## Cs2 F4 In1 Rb1 (P2/m, no. 10)
HSE06+BSE results
ground-state direct-exciton binding energy: 1.225 eV
E<sub>X</sub> (lowest bright state): 3.252 eV
BSE refractive index at 589 nm: 1.913

## Ga2 O4 Zn1 (Cmcm, no. 63)
MACE-MPA-0 (machine-learned potential) results
lowest Γ-point phonon frequency excluding acoustic modes (imaginary reported as negative): -40.69 cm^-1

## Al4 In1 P5 (I-4, no. 82)
LDA results
ΔE<sub>f</sub>: -0.6 eV atom⁻¹

## As1 Cu1 Ge1 P1 (R3m, no. 160)
HSE06 results
calculated band gap: 0.0 eV

## Al3 Ga1 N2 Sb2 (P3m1, no. 156)
vdW-DF-cx results
remark: doubtful: it includes the strain energy of another functional's geometry
ΔE<sub>f</sub>: -0.3 eV atom⁻¹

## Ba3 Y1 (P-6m2, no. 187)
PBEsol results
lowest Γ-point phonon frequency excluding acoustic modes (imaginary reported as negative): 25.17 cm^-1
phonon-limited basal-plane resistivity at room temperature: 89.16 micro-ohm cm
phonon-limited resistivity along the c axis at room temperature: 141.6 micro-ohm cm
dimensionless electron–phonon coupling λ<sub>el</sub>-ph: 0.454
conduction-electron mean free path at room temperature: 2.859 nm

## F1 Gd1 O1 (P4/nmm, no. 129)
LDA results
magnetic moment: 2.3 Bohr magnetons per atom

## CdI2-type HfS<sub>2</sub>, +2.4% strain applied along the [1-100] axis
M05 results
calculated band gap: 2.8 eV
measured: unstrained HfS2 (1T octahedral layered, P-3m1): band gap = 1.96 eV

## Al1 In1 S3 (R32, no. 155)
r2SCAN results
cell volume per atom: 20 A^3/atom

## BaTiNb2O8 (P-3m1), +3% uniaxial strain along [11-20]
r2SCAN+D3(BJ) results
direction-averaged optical dielectric constant: 3.875
isotropically averaged refractive index n(λ → ∞): 1.969

## InSeS (P21/c)
MS-B86bl results
hole effective mass (harmonic mean over directions): 1.211 m_0

## Ga1 Ge1 O3 (P-31m, no. 162)
HSE06 results
calculated minimum direct band gap: 3.857 eV

## Cd1 Co2 P2 (I4/mmm, no. 139), (100) biaxial strain, ε = -0.75%
MACE-MPA-0 (machine-learned potential) results
cell volume per atom: 13 A^3/atom

## Pd1 Ti1 Zr1 (Cmcm, no. 63)
HSE06 results
bulk elastic modulus: 138 GPa

## In1 V3 (P4/mmm, no. 123)
PBEsol results
cell volume per atom: 15 A^3/atom

## theta-TaN, (10-10) biaxial strain, ε = -0.75%
MS-B86bl results
cell volume per atom: 11 A^3/atom
measured: unstrained TaN (P-6m2): volume = 10.78 Å³/atom (diffraction)